First-principles data

formula, symmetry, case, method, remark, cell volume per atom [Å3/atom], measured
Co, "Fm-3m, No. 225", -, DFT-PBE, -, 10.9, volume 11.17 Å³/atom (diffraction)
ZrCo3B2 (zirconium cobalt boride), "P6/mmm, No. 191", -, DFT-PBE, -, 10.3, volume 10.39 Å³/atom (diffraction)
Mn2AuZn, P4/mmm, -, DFT-PBEsol, -, 14.4, -
TaNbO5 (tantalum niobium oxide), "P2/m, No. 10", +2.25% biaxial strain in the (001) plane, MACE-MPA-0 (machine-learned potential), doubtful: it relaxed to a cell whose proportions differ from the given one's by over 8%, 18.1, -
intermetallic TaCuAl, "Cmmm, No. 65", -, DFT-PBEsol, -, 14.6, -
ordered In0.2Ga0.4Al0.4P, "R3m, No. 160", +3% biaxial strain in the (11-20) plane, DFT-PBE, -, 23.1, -
VNbO4 (vanadium niobium oxide), "P-42_1m, No. 113", -, MACE-MPA-0 (machine-learned potential), -, 11.7, -
K3Sb2Cl9, "P321, No. 150", -3% biaxial strain in the (0001) plane, MACE-MPA-0 (machine-learned potential), -, 33.2, -